DFT results

* orthorhombic GaHg2PtGd4 (space group Pmmm, no. 47), ε_[010] = -1.5%, uniaxial: PBEsol lattice parameter a 3.619 angstrom, unit-cell parameter b 6.968 angstrom, cell parameter along the c axis 7.405 angstrom, D_calc 11.52 g/cm³, mean nearest-neighbour (NN) spacing 3.071 angstrom, shortest Gd–neighbor distance in the first coordination shell 3.019 angstrom
* rhombohedral VNb2Ta2C5 (space group R3m, no. 160), +1.5% biaxial strain parallel to (0001): r²SCAN lattice parameter a 3.179 angstrom, cell parameter along the c axis 37.65 angstrom, D_calc 9.957 g/cm³, mean nearest-neighbour (NN) spacing 2.205 angstrom, shortest Nb–neighbor distance in the first coordination shell 2.209 angstrom, maximum distance from Nb to its first-shell neighbors 2.276 angstrom
* Sn4S5Te3 (space group P3m1), -1% uniaxial strain along [1-100]: r2SCAN+D3(BJ) lattice parameter a 3.795 angstrom, cell parameter along the c axis 25.03 angstrom, D_calc 5.376 g/cm³, mean nearest-neighbour (NN) spacing 2.694 angstrom, shortest Sn–neighbor distance in the first coordination shell 2.594 angstrom, maximum distance from Sn to its first-shell neighbors 2.894 angstrom
* rhombohedral VS2H (space group R3m, no. 160), ε_[1-100] = +3%, uniaxial: HSE06+D3 lattice parameter a 3.153 angstrom, cell parameter along the c axis 18.87 angstrom, D_calc 3.630 g/cm³, mean nearest-neighbour (NN) spacing 2.071 angstrom, shortest V–neighbor distance in the first coordination shell 1.785 angstrom, maximum distance from V to its first-shell neighbors 1.839 angstrom
* monoclinic ReMo2SSe5 (space group Cm, no. 8), at p = 4 GPa: r2SCAN+D3(BJ) lattice parameter a 5.581 angstrom, unit-cell parameter b 9.675 angstrom, cell parameter along the c axis 6.444 angstrom, D_calc 8.016 g/cm³, mean nearest-neighbour (NN) spacing 2.446 angstrom, shortest Se–neighbor distance in the first coordination shell 2.498 angstrom
* trigonal Ga2Co2Se5 (space group P-3m1, no. 164): rVV10 lattice parameter a 3.773 angstrom, cell parameter along the c axis 15.63 angstrom, D_calc 5.618 g/cm³, mean nearest-neighbour (NN) spacing 2.464 angstrom, shortest Co–neighbor distance in the first coordination shell 2.411 angstrom, maximum distance from Co to its first-shell neighbors 2.665 angstrom
* hexagonal TiCsI3 (space group P6_3/mmc, no. 194): PBEsol lattice parameter a 8.196 angstrom, cell parameter along the c axis 6.289 angstrom, D_calc 5.097 g/cm³, mean nearest-neighbour (NN) spacing 3.056 angstrom, shortest Cs–neighbor distance in the first coordination shell 3.939 angstrom, maximum distance from Cs to its first-shell neighbors 4.098 angstrom
* C14H14B2N2O12Pt (space group P-1), at 3 GPa: r2SCAN+D3(BJ) lattice parameter a 3.338 angstrom, unit-cell parameter b 9.897 angstrom, cell parameter along the c axis 12.10 angstrom, D_calc 2.668 g/cm³, mean nearest-neighbour (NN) spacing 1.148 angstrom, shortest C–neighbor distance in the first coordination shell 1.076 angstrom
* orthorhombic NiSc3 (space group Cmcm, no. 63), -4.5% biaxial strain parallel to (001): r²SCAN lattice parameter a 3.176 angstrom, unit-cell parameter b 10.68 angstrom, cell parameter along the c axis 9.358 angstrom, D_calc 4.052 g/cm³, mean nearest-neighbour (NN) spacing 2.559 angstrom, shortest Sc–neighbor distance in the first coordination shell 2.542 angstrom
* rhombohedral Gd3CdO (space group R-3m, no. 166), ε_[0001] = -2%, uniaxial: PBEsol lattice parameter a 6.774 angstrom, cell parameter along the c axis 8.133 angstrom, D_calc 9.252 g/cm³, mean nearest-neighbour (NN) spacing 2.572 angstrom, shortest Cd–neighbor distance in the first coordination shell 3.343 angstrom, maximum distance from Cd to its first-shell neighbors 3.387 angstrom
* rhombohedral CdPb3Se2Te2 (space group R-3m, no. 166): r²SCAN lattice parameter a 4.405 angstrom, cell parameter along the c axis 43.20 angstrom, D_calc 7.872 g/cm³, mean nearest-neighbour (NN) spacing 3.084 angstrom, shortest Pb–neighbor distance in the first coordination shell 3.098 angstrom, maximum distance from Pb to its first-shell neighbors 3.225 angstrom
* monoclinic C4H4N8O2 (space group P2_1/c, no. 14), ε_[001] = +1.2%, uniaxial: HSE06+D3 lattice parameter a 7.631 angstrom, unit-cell parameter b 6.331 angstrom, cell parameter along the c axis 7.877 angstrom, D_calc 1.786 g/cm³, mean nearest-neighbour (NN) spacing 1.167 angstrom, shortest N–neighbor distance in the first coordination shell 1.020 angstrom; vs observed: C4H4N8O2 (P21/c): a = 7.581, b = 6.325, c = 7.891 Å (single crystal, 153 K, single-crystal X-ray diffraction, on the paper's own axes)
* rhombohedral Al2In2P3Sb (space group R3m, no. 160): r²SCAN lattice parameter a 4.115 angstrom, cell parameter along the c axis 40.94 angstrom, D_calc 4.135 g/cm³, mean nearest-neighbour (NN) spacing 2.482 angstrom
* tetragonal Al2CuNi (space group P4/mmm, no. 123), +2% biaxial strain parallel to (001): r²SCAN lattice parameter a 2.960 angstrom, cell parameter along the c axis 5.694 angstrom, D_calc 5.864 g/cm³, mean nearest-neighbour (NN) spacing 2.515 angstrom, shortest Al–neighbor distance in the first coordination shell 2.497 angstrom, maximum distance from Al to its first-shell neighbors 2.970 angstrom
* cubic CuLaO3 (space group Pm-3m, no. 221), at p = 8 GPa: r²SCAN lattice parameter a 3.792 angstrom, D_calc 7.626 g/cm³, mean nearest-neighbour (NN) spacing 2.053 angstrom, shortest Cu–neighbor distance in the first coordination shell 1.896 angstrom, maximum distance from Cu to its first-shell neighbors 1.896 angstrom, volume strain εV -3.742 %
* Mo2SSe3 (space group P3m1), +3% biaxial strain in the (0001) plane: r2SCAN+D3(BJ) lattice parameter a 3.366 angstrom, cell parameter along the c axis 12.67 angstrom, D_calc 6.156 g/cm³, mean nearest-neighbour (NN) spacing 2.509 angstrom, shortest Mo–neighbor distance in the first coordination shell 2.443 angstrom, maximum distance from Mo to its first-shell neighbors 2.549 angstrom
* orthorhombic V3Mo5 (space group Cmmm, no. 65): r²SCAN lattice parameter a 6.169 angstrom, unit-cell parameter b 8.718 angstrom, cell parameter along the c axis 4.371 angstrom, D_calc 8.936 g/cm³, mean nearest-neighbour (NN) spacing 2.656 angstrom
* wurtzite zinc sulfide: HSE06 lattice parameter a 3.835 angstrom, cell parameter along the c axis 6.281 angstrom, D_calc 4.045 g/cm³, mean nearest-neighbour (NN) spacing 2.349 angstrom, shortest Zn–neighbor distance in the first coordination shell 2.349 angstrom, maximum distance from Zn to its first-shell neighbors 2.355 angstrom; vs observed: a = 3.82, c = 6.238 Å (wurtzite), density 4.09 g/cm³ (wurtzite 2H, X-ray density)
* Zn2GeSiP4 (space group I-4): r²SCAN lattice parameter a 5.409 angstrom, cell parameter along the c axis 10.59 angstrom, D_calc 3.809 g/cm³, mean nearest-neighbour (NN) spacing 2.291 angstrom
* monoclinic SnY4Te4 (space group C2/m, no. 12), +1.5% biaxial strain parallel to (100): r²SCAN lattice parameter a 14.56 angstrom, unit-cell parameter b 4.446 angstrom, cell parameter along the c axis 10.92 angstrom, D_calc 5.372 g/cm³, mean nearest-neighbour (NN) spacing 3.087 angstrom, shortest Y–neighbor distance in the first coordination shell 3.069 angstrom
* tetragonal NiCo3Ru3 (space group I4mm, no. 107), -3% biaxial strain parallel to (001): PBEsol lattice parameter a 2.501 angstrom, cell parameter along the c axis 25.38 angstrom, D_calc 11.28 g/cm³, mean nearest-neighbour (NN) spacing 2.477 angstrom, shortest Ru–neighbor distance in the first coordination shell 2.501 angstrom, maximum distance from Ru to its first-shell neighbors 2.661 angstrom
* monoclinic Nb4Li4SO7 (space group Cm, no. 8), +1.5% biaxial strain parallel to (001): r²SCAN lattice parameter a 22.76 angstrom, unit-cell parameter b 3.005 angstrom, cell parameter along the c axis 5.092 angstrom, D_calc 5.303 g/cm³, mean nearest-neighbour (NN) spacing 2.110 angstrom, shortest Nb–neighbor distance in the first coordination shell 2.101 angstrom
* diyttrium carbide electride: r²SCAN lattice parameter a 3.620 angstrom, cell parameter along the c axis 18.36 angstrom, D_calc 4.537 g/cm³, mean nearest-neighbour (NN) spacing 2.487 angstrom, shortest C–neighbor distance in the first coordination shell 2.487 angstrom, maximum distance from C to its first-shell neighbors 2.487 angstrom; vs observed: a = 3.617, c = 17.96 Å (anti-CdCl2 type)
* monoclinic Co2Ru5 (space group C2/m, no. 12), all spins aligned parallel: PBEsol lattice parameter a 4.563 angstrom, unit-cell parameter b 2.634 angstrom, cell parameter along the c axis 14.83 angstrom, D_calc 11.67 g/cm³, mean nearest-neighbour (NN) spacing 2.558 angstrom